Calculated properties

PET-OMat-S (machine-learned potential) run on Cd5S4Se (Cm) finished: volume per atom = 26.9 Å³ per atom
r2SCAN run on HfSn3O8 (P-42m), at 4 GPa finished: volume per atom = 11.1 Å³ per atom
PET-OMat-S (machine-learned potential) run on FeRu (Cmmm, #65), under 8 GPa pressure finished: volume per atom = 12.7 Å³ per atom
PBEsol run on As3GaSb2 (P3m1, #156) finished: volume per atom = 29.3 Å³ per atom
PBE run on LiS2Sc (R3m, #160) finished: volume per atom = 23.4 Å³ per atom
r2SCAN run on Mo2W (P-3m1, #164), ε_biax = +0.5% in the (0001) plane finished: volume per atom = 15.9 Å³ per atom
PBEsol run on B2 MgAg (Pm-3m), -1.5% biaxial strain in the (111) plane finished: volume per atom = 17.3 Å³ per atom [experimental value: unstrained MgAg (Pm-3m): volume 16.85 Å³/atom (diffraction)]
GFN1-xTB (tight binding) run on fluorite-type CoSi2 (Fm-3m), -3% biaxial strain in the (001) plane finished: volume per atom = 13.5 Å³ per atom [experimental value: unstrained CoSi2 (Fm-3m): volume 12.87 Å³/atom (diffraction)]
MACE-MPA-0 (machine-learned potential) run on antiperovskite CInTi3 (Pm-3m, #221) finished: volume per atom = 15.1 Å³ per atom
PBEsol run on half-Heusler NiSbTi finished: volume per atom = 16.9 Å³ per atom [experimental value: volume 16.87 Å³/atom (diffraction)]
PBE run on HfZrN2 (P4/nmm), -2% biaxial strain in the (001) plane finished: volume per atom = 11.5 Å³ per atom
PET-OMAD-S+D3(BJ) (machine-learned potential) run on zinc germanium dinitride (ZnGeN2) (R3m, #160) finished: volume per atom = 11.3 Å³ per atom [experimental value: ZnGeN2 (Pna21): volume 11.40 Å³/atom (diffraction)]
LDA run on TiGe2O6 (C222) finished: volume per atom = 17.3 Å³ per atom
SevenNet-0 (machine-learned potential) run on LaNaO6Zr2 (I-42m, #121), ε_biax = +3% in the (001) plane finished: volume per atom = 14.6 Å³ per atom
PBE run on wurtzite indium monoantimonide, starting from the wurtzite structure finished: volume per atom = 36.5 Å³ per atom [experimental value: InSb (F-43m): volume 33.98 Å³/atom (diffraction)]
PBE run on B20 MnSi (P213), +3% biaxial strain in the (111) plane finished: volume per atom = 12.0 Å³ per atom [experimental value: unstrained MnSi (P213): volume 11.82 Å³/atom (diffraction)]
PBEsol run on BaPbTi2O6 (I4mm), +1.6% biaxial strain in the (001) plane finished: volume per atom = 12.8 Å³ per atom
PBEsol run on alpha-moly disilicide (I4/mmm, #139) finished: volume per atom = 13.3 Å³ per atom [experimental value: volume 13.42 Å³/atom (diffraction)]
MACE-MPA-0 (machine-learned potential) run on CoFeNi (P3m1, #156), -2% axial strain in the [0001] direction finished: volume per atom = 11.2 Å³ per atom
PBE run on Sn3Sr4 (I-43d, #220) finished: volume per atom = 37.4 Å³ per atom
PET-OMAD-S (machine-learned potential) run on CuW3 (P2/m, #10) finished: volume per atom = 14.8 Å³ per atom
PBEsol run on ordered In0.5Al0.5Sb (F-43m, #216) finished: volume per atom = 31.9 Å³ per atom
MACE-MPA-0 (machine-learned potential) run on C3HfMoTa (P-3m1, #164) finished: volume per atom = 11.4 Å³ per atom
PBEsol run on Ag3Au3Sn2 (P4mm, #99), under 10 GPa pressure finished: volume per atom = 17.3 Å³ per atom
r2SCAN run on rutile-type zirconium(IV) oxide, ε_biax = +2.4% in the (100) plane finished: volume per atom = 13.1 Å³ per atom [experimental value: unstrained ZrO2 (P21/c): volume 11.74 Å³/atom (diffraction)]
PET-MAD-S 1.6 (machine-learned potential) run on CoNiSi4 (P4/mmm, #123), ε_biax = -1% in the (001) plane finished: volume per atom = 12.5 Å³ per atom
r2SCAN run on As2In4NP (R3m, #160) finished: volume per atom = 24.4 Å³ per atom
PET-OMat-S (machine-learned potential) run on RuIrCo2 (C2/m), -0.8% uniaxial strain along [010] finished: volume per atom = 12.6 Å³ per atom
PBE+U run on Cu8Gd3Pb4 (P6_3mc, #186) finished: volume per atom = 19.6 Å³ per atom
r2SCAN run on MgLa2O4 (I4/mmm) finished: volume per atom = 13.5 Å³ per atom
PBEsol run on Mg4O8SiTi (F-43m, #216) finished: volume per atom = 10.0 Å³ per atom
PET-OMat-S (machine-learned potential) run on lithium metaniobate (LiNbO3) (R3m, #160) finished: volume per atom = 13.0 Å³ per atom [experimental value: LiNbO3 (R3c): volume 10.55 Å³/atom (diffraction)]